First-principles data

Ga5BN4P2 (space group P3m1) | r2SCAN | ΔHf: -0.44 eV per atom
Sr2ZrTiO6 (space group I4/m), +1% uniaxial strain along [001], other dimensions held | r2SCAN | lowest optical phonon frequency at Γ (imaginary shown as negative): 28.96 cm-1 | mean electronic dielectric constant ε∞: 4.850 | directionally averaged long-wavelength refractive index: 2.202 | optical anisotropy Δn (ne − no): 0.008
NbMoS2Se2, sheet | MS2 (remark: doubtful) | work function: 5.79 eV
YIn2AlN4 (space group I-4m2) | PBEsol | calculated density: 6.864 g/cm³ | mean nearest-neighbour distance: 2.161 angstrom | lattice constant a: 4.630 angstrom | lattice parameter c: 9.063 angstrom | average distance from the In site to its 6 nearest neighbors: 2.338 angstrom
ordered PbSe₀.₅Te₀.₅ (space group P4/mmm, No. 123), +0.75% strain applied along the [110] axis | PET-OMAD-S (machine-learned potential) | strain energy Es: 0.628 meV per atom | σ_uniaxial (tensile > 0): 0.854 GPa
In3Sb (space group Pmm2), -2.4% biaxial strain in the (100) plane | PBEsol | calculated band gap: 0.00 eV
Zr₃Si₅C₄Ge₄ (space group P3m1, No. 156), at 5 GPa | optB88-vdW | DOS within ~0.4 eV of EF: 0.241 states/eV per atom
MgCu₂La₂ (space group P4/mbm, No. 127) | r2SCAN | atomic volume: 24.7 Å3/atom; vs experimental value: volume 24.86 Å³/atom (diffraction)
AlZr₆SiC₄ (space group P-6m2, No. 187) | PBE | calculated density: 5.768 g/cm³ | mean nearest-neighbour distance: 2.402 angstrom | lattice constant a: 3.338 angstrom | lattice parameter c: 19.40 angstrom | first-shell ⟨d⟩ at the Zr site: 2.327 angstrom
Zn₂CdP₂ (space group P-42m, No. 111) | SevenNet-0 (machine-learned potential) | ΔHf: 0.02 eV per atom
NbTaS₅ (space group I4mm, No. 107) | MACE-MPA-0 (machine-learned potential) | atomic volume: 35.1 Å3/atom
6H-SiC (space group P63mc), +1.5% biaxial strain in the (0001) plane | GFN1-xTB (tight binding) | electron effective mass m*: 0.62 m_0; vs experimental value: unstrained SiC (6H, P63mc): electron mass 0.69 m_e